When Ni<sub>2</sub>HfAs<sub>2</sub> in P-3m1 is calculated with GGA-PBEsol, the cell volume per atom is 15.5 Å3/atom. When Cd<sub>Ag</sub> (site 1 of 3) in Ag<sub>5</sub>IrSc<sub>6</sub> in Immm (1 in every 10 substituted) is calculated with r²SCAN, the DOS within ~0.4 eV of E<sub>F</sub> is 0.727 states/eV per atom. We ran r²SCAN on Au<sub>8</sub>Pt (001) in I4/mmm (8.1-Å-thick slab) and found that its avg. NN distance r<sub>NN</sub> is 2.829 angstrom, its extent of the slab's atomic coordinates along the surface normal is 6.166 angstrom and its shortest nearest-neighbor distance is 2.812 angstrom. We ran GGA-PBEsol on a neutral Sr vacancy in SrNiSi in P4/nmm (24-atom cell, from the pure elements) and found that its E<sub>form</sub> is 2.59 eV. We ran r²SCAN on AlGa<sub>2</sub>P<sub>3</sub> (010) in Cc (11.6-Å-thick slab) and found that its E<sub>surf</sub> is 1.00 J/m2. When Ba3Pt7B2 in C2/m is calculated with r²SCAN, the unit-cell parameter a is 9.873 angstrom, the lattice parameter b is 5.708 angstrom and the unit-cell parameter c is 8.549 angstrom. We ran HISS on GaInS<sub>2</sub> (010) in P2<sub>1</sub>/m (9.2-Å-thick slab) and found that its conduction band minimum below the vacuum level is 3.34 eV. We ran AM05 on Zn<sub>Li</sub> in Ca<sub>2</sub>LiNTe in P4/mmm (1 in every 6 substituted) (remark: doubtful: it includes the strain energy of another functional's geometry) and found that its substitutional energy is 0.90 eV. When IrBaGe (100) in P4/nmm (6.3-Å-thick slab) is calculated with r2SCAN+SOC (remark: doubtful: it includes the strain energy of another functional's geometry), the E<sub>surf</sub> is 0.79 J/m2. We ran r2SCAN+D3(BJ) on Bi<sub>As</sub> (3-fold site) in arsenic tritelluride (As<sub>2</sub>Te<sub>3</sub>) in P-1 (1 in every 20 substituted) and found that its substitutional energy is -0.53 eV. We ran GGA-PBEsol on Mn substituting for V in YV4Fe8 in I4/mmm (1 in 8) (remark: doubtful) and found that its unit-cell parameter a is 8.254 angstrom, its unit-cell parameter c is 4.654 angstrom, its mean dopant-site bond length (CN = 14) is 2.636 angstrom and its ΔV<sub>atom</sub>/V<sub>atom</sub> is -0.833 %. When Ni<sub>4</sub>Pt<sub>2</sub>Co (110) in C2/m (10.0-Å-thick slab) is calculated with HSE, the DOS within ~0.2 eV of E<sub>F</sub> is 0.206 states/eV per atom, the spin polarisation near the Fermi level is -7.42 % and the maximum local spin moment is 2.374 μ_B. We ran r²SCAN on SnPtPd in P31m and found that its DOS within ~0.4 eV of E<sub>F</sub> is 0.243 states/eV per atom. We ran GGA-PBEsol on Cs substituting for Ba (site 1 of 2) in Ba3InSb2O9 in P-3m1 (16.7% Cs) and found that its DOS within ~0.4 eV of E<sub>F</sub> is 0.037 states/eV per atom. When Fe11Co in P-6m2 is calculated with r²SCAN (remark: doubtful: it includes the strain energy of another functional's geometry), the ΔE<sub>f</sub> is 0.65 eV/atom. We ran PBEsol+DMFT on Al<sub>3</sub>MoSc<sub>2</sub> in R-3m and found that its maximum dynamically screened moment of a d shell in the paramagnetic state is 0.171 μ_B and its maximum equal-time d-shell moment is 1.792 μ_B. We ran r2SCAN+SOC on Sr substituting for Ca (next to 3 Ir and 10 Sn) in Ca2RuIrSn4 in Amm2 (1 in 8) and found that its DOS within ~0.4 eV of E<sub>F</sub> is 0.437 states/eV per atom. We ran MS1 on B<sub>N</sub> (next to 6 Nb) in MoNb<sub>3</sub>N<sub>4</sub> in P-6m2 (1 in every 16 substituted) (remark: doubtful: it includes the strain energy of another functional's geometry) and found that its substitutional energy is 1.51 eV. We ran PET-OMat-S (machine-learned potential) on Hf substituting for Nb in beta-Nb2C in P-31m (1 in 18) and found that its substitutional energy is -0.35 eV. When Zr<sub>6</sub>N<sub>5</sub>O in C2/m is calculated with HSE, the DOS within ~0.4 eV of E<sub>F</sub> is 0.298 states/eV per atom. When V<sub>Mo</sub><sup>×</sup> (site 2 of 2) in Mo<sub>2</sub>Ta<sub>2</sub>S<sub>7</sub>Te in P3m1 (36 atoms per supercell) is calculated with LDA, the DOS within ~0.4 eV of E<sub>F</sub> is 0.464 states/eV per atom. We ran r2SCAN+SOC on Si<sub>Ga</sub> in GaNi<sub>6</sub>W in P4/mmm (1 in every 4 substituted) and found that its substitutional energy is -0.15 eV. When Sn<sub>2</sub>Si<sub>5</sub> (001) in C2/m (H-passivated thin film, t = 9.2 Å) is calculated with HSE, the conduction band minimum below the vacuum level is 3.75 eV. We ran MACE-MPA-0 (machine-learned potential) on a neutral Ti-on-Rh antisite (site 1 of 2) in Ti2FeRh2CuAl2 in P-4m2 (32-atom cell, from the pure elements) and found that its E<sub>form</sub> is 2.39 eV. We ran WC on α-cristobalite silicon dioxide (101) (4.1-Å-thick slab) and found that its computed E<sub>gap</sub> is 5.94 eV. Experiment gives bulk SiO2 (phase not stated) a band gap of 9.0 eV (indirect). When a neutral Al-on-Ga antisite in Au3GaAl2 in P21/m (24-atom cell) is calculated with LDA, the DOS within ~0.4 eV of E<sub>F</sub> is 0.269 states/eV per atom. When In<sub>Sn</sub> in SnGeS<sub>2</sub>Se<sub>2</sub> in P2<sub>1</sub>/m (1 in every 4 substituted) is calculated with HSE, the computed gap between the highest occupied and lowest unoccupied levels is 0.000 eV and the maximum local spin moment is 0.218 μ_B. When Al<sub>4</sub>CoRh<sub>2</sub>Ir (11-20) in R-3m (6.2-Å-thick slab) is calculated with r2SCAN+rVV10, the total magnetic moment per atom is 0.14 Bohr magnetons per atom. We ran optPBE-vdW on TiErGe in P4/nmm and found that its total magnetic moment per atom is 0.95 Bohr magnetons per atom. In the lab, it shows a saturation moment per atom of 2.767 μB (polycrystal, in a saturating field, 2 K, magnetisation isotherm up to 7 T). We ran GGA-PBEsol on WCrCN (11-20) in P3m1 (4.2-Å-thick slab) and found that its avg. NN distance r<sub>NN</sub> is 1.957 angstrom, its extent of the slab's atomic coordinates along the surface normal is 2.675 angstrom and its shortest nearest-neighbor distance is 1.896 angstrom. We ran LDA on GaAuNiPt in P4mm and found that its DOS within ~0.4 eV of E<sub>F</sub> is 0.392 states/eV per atom. When MoAu5 in Amm2 is calculated with HSE, the DOS within ~0.4 eV of E<sub>F</sub> is 0.377 states/eV per atom, the spin polarisation near the Fermi level is -4.33 % and the maximum local spin moment is 1.620 μ_B.